Simulation summary

In<sub>2</sub>AlP<sub>2</sub>As (P3m1), Ge incorporated on the Al sublattice (GeAl), 1-in-4 replacement
functional: r2SCAN
remark: doubtful: the moment doesn't fit the electron count, so bands are partly filled on this k-mesh
net spin magnetic moment per cell: 0.557 μ_B
max. atomic spin moment m<sub>s</sub>: 0.097 μ_B

manganese(II) pyrovanadate (C2/m)
functional: optB86b-vdW
remark: doubtful: the result may owe much to the strain of another method's geometry
theoretical energy gap: 0.00 eV
lab value: band gap = 1.75 eV (beta, monoclinic thortveitite-like, powder, UV-vis diffuse reflectance)

Cd6Se5Te (P1), neutral Se vacancy (site 5 of 5), 24-atom cell, from the pure elements
functional: PBEsol
energy of formation: 2.74 eV

AuTe2I (Pmma, no. 51)
functional: r2SCAN
DOS within ~0.4 eV of E<sub>F</sub>: 0.156 states/eV per atom

MgCd4HgSe3S3 (Cm)
functional: LAK
conduction-band effective mass: 0.15 m_0

1T-vanadium(IV) sulfide, P incorporated on the S sublattice (P<sub>S</sub>), 1-in-18 replacement
functional: PBE+D3(BJ)
DOS within ~0.4 eV of E<sub>F</sub>: 0.608 states/eV per atom

FeCu<sub>4</sub>Al<sub>5</sub> (P4/mmm), (101) facet, 11.5-Å-thick slab
functional: r2SCAN
remark: doubtful
DOS within ~0.2 eV of E<sub>F</sub>: 0.345 states/eV per atom

Sb4Se3Te3 (P-1), P substituting for Te (3-fold site), 1 in 9
functional: PBEsol
substitution energy: 0.92 eV